First-principles data

formula & space group & system & functional & remark & result & measured \\
\hline
Lu2MoO6 & C2/c & - & HSE & - & calculated E$_{g}$^dir 3.46 eV; ρ$_{calc}$ 8.14 g cm⁻³; E$_{hull}$ (compound itself excluded from the hull) 19 meV/atom & - \\
rhombohedral CdLaOP & R$\bar{3}$m, #166 & - & HSE & - & net magnetization 0.00 Bohr magnetons per atom & - \\
orthorhombic Co$_{6}$FeMn & Amm2, #38 & - & r2SCAN+rVV10 & - & surface energy γ of the lowest-energy face in its most stable termination 2.71 J/m2; work function ϕ of the energetically favoured termination of the easiest-to-form crystal face 4.88 eV & - \\
Tl3VO4 & Imm2 & - & r2SCAN+rVV10 & - & net magnetization 0.00 Bohr magnetons per atom & - \\
tetragonal H$_{2}$NaPd$_{2}$ & I4/mmm, #139 & - & r²SCAN & - & E$_{form}$ -0.20 eV/atom & - \\
W3Re & Fm-3m & (110) surface & GGA-PBEsol & - & work function Φ 4.98 eV & - \\
monoclinic Ir$_{3}$Ni$_{7}$ & C2/m, #12 & (11$\bar{2}$) face & r²SCAN & - & work function Φ 5.15 eV & - \\
Ba3Mo2O9 & R-3c & K on Ba's site & r2SCAN, against HSE06's band edges & - & depth of the donor charge transition level from the CBM 3.38 eV; acceptor level position above E$_{v}$ 0.95 eV; ionisation energy of the defect's deepest level with respect to the closer band edge 0.95 eV & - \\
α-bismuth oxide & - & (21$\bar{3}$) face & r2SCAN+rVV10 & - & surface energy 0.61 J/m2 & - \\
Hf3SiO8 & P-43m & - & r²SCAN & - & cell volume per atom 10.4 A^3/atom & - \\
rhombohedral Zn$_{2}$SiO$_{4}$ (zinc silicate) & R$\bar{3}$, #148 & (21$\bar{3}$1) face & r²SCAN & - & IP 6.68 eV & - \\
orthorhombic CuKO$_{2}$Tl$_{2}$ & Pnnm, #58 & - & optB88-vdW & with most of the surface rearranged & flatness of the equilibrium crystal shape 1.43; elongation ratio of the Wulff shape 1.39 & - \\
TaCuSi & Pnma & - & r²SCAN & - & cell volume per atom 13.8 A^3/atom & - \\
tetragonal Co$_{11}$Ga$_{24}$Li & I4/mmm, #139 & - & r²SCAN & - & modulus of rigidity (G) 68 GPa; Young's modulus 173 GPa & - \\
hexagonal GaLaMg & P$\bar{6}$2m, #189 & - & r²SCAN & - & K$_{0}$ 53 GPa & - \\
monoclinic Cd$_{3}$Ga$_{2}$Te$_{6}$ & C2, #5 & - & r2SCAN+rVV10 & - & ρ$_{calc}$ 5.70 g cm⁻³; E$_{hull}$ (compound itself excluded from the hull) 17 meV/atom; atomization energy per atom 2.71 eV/atom & - \\
monoclinic CuSi$_{2}$Zr$_{2}$ & C2/m, #12 & (31$\bar{1}$) face & r2SCAN+rVV10 & - & work function Φ 4.21 eV & - \\
cubic InSn$_{7}$ & P$\bar{4}$3m, #215 & neutral indium vacancy & r²SCAN & - & total magnetic moment difference (cell with one vacancy minus perfect cell) 0.00 μ_B & - \\
CdZnTeSe & R3m & - & HSE & - & calculated E$_{g}$^dir 0.81 eV; calculated E$_{g}$ (with SOC) 0.50 eV & - \\
monoclinic Cd(C$_{4}$H$_{4}$N$_{2}$)(SCN)$_{2}$ & C2/m, #12 & - & r2SCAN+D4 & - & E$_{form}$ 0.04 eV/atom & - \\
tetragonal Ge$_{2}$Ni$_{2}$U & I4/mmm, #139 & - & r²SCAN & - & cell volume per atom 16.1 A^3/atom & volume = 15.96 Å³/atom (diffraction) \\
trigonal CrO$_{6}$SmTe & P$\bar{3}$1c, #163 & (10$\bar{1}$2) face & r2SCAN+U+rVV10 & 4f levels left out & CBM depth below vacuum (semi-local functional) 3.46 eV; VBM depth below vacuum (semi-local functional) 6.64 eV & - \\
dehydroxylated pyrophyllite (Al$_{2}$O$_{11}$Si$_{4}$) & P$\bar{1}$, #2 & sulfur interstitial & the study of a defect (r2SCAN+rVV10, against HSE06's band edges) & - & defect formation energy for a midgap Fermi level, minimized over the allowed atomic chemical potentials 2.41 eV; ΔE$_{f}$ of the interstitial (E$_{F}$ at mid-gap, μ of the pure element) 2.41 eV & - \\
tetragonal SnTeZr & P4/nmm, #129 & - & r2SCAN+rVV10 & - & elongation ratio of the Wulff shape 1; flatness of the equilibrium crystal shape 1.61; relative area of the most exposed facet family in the Wulff construction 41 %; ⟨γ⟩_Wulff 0.81 J/m2; E$_{form}$ (5 nm NP) -0.660 eV/atom; sphericity (Wulff construction) 0.88 & - \\